Computed values

1. cubic AlCoTaLi in F-43m, #216: HSE K_0 171 GPa
2. monoclinic Fe9Ge(010) slab in C2/m, #12, 6.0 Å thin film: HSE12s net spin moment 2.77 μ_B/atom
3. HfTi3Mo4C8 in P-1, Si substituting for C (site 2 of 3), 1 in 24: TM (remark: doubtful: it includes the strain energy of another functional's geometry) substitutional energy 2.85 eV
4. LaSc2Ga4 in Immm: HSE electronic DOS in a window of about ±0.2 eV centered on the Fermi energy 0.415 states/eV per atom
5. Ir2Si in Pnma, Au substituting for Si, 1 in 8: LDA (remark: doubtful: it includes the strain energy of another functional's geometry) substitutional energy 3.96 eV
6. 1T'-tungsten ditelluride in P2_1/m, #11, atomically thin sheet, number of layers: 4: optB88-vdW electronic DOS in a window of about ±0.2 eV centered on the Fermi energy 0.187 states/eV per atom
7. cubic AlCu4 in P2_13, #198, mercury at the aluminum position, 1 in every 8 substituted: r²SCAN a 6.285 angstrom, average bond length at the dopant site (12 nearest neighbors) 2.641 angstrom, lattice volume change on a per-atom basis 1.856 %
8. tetragonal ordered Ge0.6Si0.4 in I-4m2, #119, neutral germanium-on-silicon antisite (site 1 of 2), 30-atom host supercell, Si-rich regime: HSE (remark: doubtful: it includes the strain energy of another functional's geometry) formation enthalpy -0.05 eV
9. orthorhombic ordered RbAuSe0.5Te0.5 in Amm2, #38: SG4 electron effective mass m* 0.49 m0
10. monoclinic PdCaGe in P2_1/c, #14: GGA-PBEsol Debye characteristic temperature from elastic data 266.3 K
11. L12 Ni3Fe in Pm-3m: PBEsol+DMFT max. long-lived d moment (PM state) 2.566 μB, largest instantaneous d-shell magnetic moment 2.775 μB
12. orthorhombic Zr3N2 in Immm, #71: MGGAC electronic DOS in a window of about ±0.4 eV centered on the Fermi energy 0.412 states/eV per atom
13. monoclinic ordered In0.625Ga0.375Se in Pm, #6, neutral gallium vacancy (site 1 of 3), supercell of 32 atoms: r2SCAN+D3(BJ)-ATM (remark: doubtful) total spin moment m_s of the cell 1 μB
14. hexagonal AlPt2Y3Mg3 in P-62m, #189: r²SCAN electronic DOS in a window of about ±0.2 eV centered on the Fermi energy 0.670 states/eV per atom
15. monoclinic MnTiO4 in P2/c, #13: LDA+U+SOC (remark: not the ground state) electron effective mass m* 1.07 m0
16. monoclinic Au3CuBa2P8 in C2, #5: r2SCAN-L calculated bandgap energy 0.37 eV
17. tetragonal CuAg3Au12 in P4/mmm, #123, neutral gold vacancy (site 4 of 5), supercell size: 32 atoms, reference: pure elements: GGA-PBEsol formation enthalpy 0.83 eV
18. Ta2Ni3Al in P63/mmc, (10-10) surface, 4.2 Å film: GGA-PBEsol electronic DOS in a window of about ±0.2 eV centered on the Fermi energy 1.335 states/eV per atom
19. tetragonal SnTi3 in I4/mmm, #139, niobium at the titanium position (site 1 of 2), 1 in every 27 substituted: GGA-PBEsol electronic DOS in a window of about ±0.4 eV centered on the Fermi energy 1.278 states/eV per atom
20. triclinic Al3Ga4Ag in P-1, #2, neutral aluminum vacancy (10-fold site), supercell size: 32 atoms, reference: pure elements: SevenNet-0 (machine-learned potential) (remark: doubtful: the cells may differ in a second way, such as a distortion that only some of them made, so their differences needn't come from the stated change) formation enthalpy 0.01 eV
21. rhombohedral LaGaO3 in R-3c, P substituting for O, 16.7% P: HSE calculated max. energy gap near E_F 1.009 eV, calculated E_gap (HOMO-LUMO) 0.299 eV, total spin moment m_s of the cell 1 μB, maximum site-projected spin moment 0.503 μB; vs measured: undoped LaGaO3 (Pnma): band gap 4.4 eV
22. ZnNi4O5, thin film exposing the (001) face, ~7 Å thick ({110} of the parent cubic lattice), outermost Ni replaced by Co: TM electronic DOS in a window of about ±0.2 eV centered on the Fermi energy 0.426 states/eV per atom, spin polarization near the Fermi level -52.10 %, maximum site-projected spin moment 2.519 μB
23. PtAuAg2 in P-6m2: HSE (remark: doubtful: it includes the strain energy of another functional's geometry) formation energy per atom -0.06 eV atom⁻¹
24. tetragonal Cu7Ag3(110) slab in P4mm, #99, 7.7 Å thin film: GGA-PBEsol surface energy 1.49 J/m2